Simulation summary

Compound & Space group & experiment & Method & Cell volume per atom [Å3/atom] \\
\hline
Y₂ZnNiSe₅ & No. 194 & - & r2SCAN+rVV10 & 23.1 \\
CsTiF3 & P-6m2 & - & DFT-r2SCAN & 17.9 \\
CsSc(AsO₄)F & No. 33 & - & HSEsol & 16.6 \\
Fe3Ru3Ag & C2/m & - & DFT-r2SCAN & 13.5 \\
SrRhCu & Imma & - & DFT-r2SCAN & 18.5 \\
YBiO & No. 139 & - & r2SCAN+rVV10 & 22.3 \\
rock-salt strontium telluride & - & - & r2SCAN+rVV10 & 37.0 \\
Al2Hf3N5 & I4/mmm & - & DFT-r2SCAN & 10.6 \\
1T-molybdenum disulfide & - & MoS2 (R3m): volume = 17.68 Å³/atom (diffraction) & r2SCAN+rVV10 & 17.9 \\
NbFe2Au7 & P4/mmm & - & DFT-r2SCAN & 16.6 \\
CsBaAs & No. 216 & - & DFT-r2SCAN & 44.8 \\
copper tungstate & No. 88 & CuWO4 (P-1): volume = 11.10 Å³/atom (diffraction) & r2SCAN+U & 11.2 \\
HfTi2S6 & P-31m & - & rev-vdW-DF2 & 20.0 \\
Ni3Mo8N12 & P312 & - & DFT-r2SCAN & 10.0 \\
NaFeO(SeO₃) & No. 19 & - & r2SCAN+U+rVV10 & 12.7 \\
Ba₂CrMn₂P₂O₂ & No. 119 & - & DFT-r2SCAN & 18.3 \\
TcAg₂Zn & No. 166 & - & DFT-r2SCAN & 15.6 \\
Ti3NbAs5 & P-62m & - & r2SCAN+rVV10 & 17.5 \\
NiPtGeO₅ & No. 2 & - & r2SCAN+U & 10.0 \\
MgSn₂P₂ & No. 166 & - & r2SCAN+rVV10 & 22.2 \\
ZnCoB₂O₅ & No. 15 & - & r2SCAN+U & 10.2 \\
Ti₃InBi & No. 129 & - & r2SCAN+rVV10 & 20.7 \\
SrZnSn₅ & No. 36 & - & DFT-r2SCAN & 30.4 \\
LuFe4Si2 & Cmmm & - & DFT-r2SCAN & 14.2 \\
Sb₂SiTe₅ & No. 2 & - & r2SCAN+rVV10 & 32.6 \\
MgMoO₃ & No. 63 & - & r2SCAN+U & 11.1 \\
RbNiO₂ & No. 122 & - & DFT-r2SCAN & 15.9 \\
chromium(III) telluride & No. 163 & volume = 24.27 Å³/atom (diffraction) & DFT-r2SCAN & 25.8 \\
GaMoTe2 & C2/m & - & r2SCAN+rVV10 & 30.4 \\
LaAl(BO₃)₂ & No. 15 & - & r2SCAN+rVV10 & 11.6 \\
Ta4Pt5Ge5 & Cc & - & DFT-r2SCAN & 19.3 \\
NaGaSn7 & P-43m & - & r2SCAN+rVV10 & 31.0 \\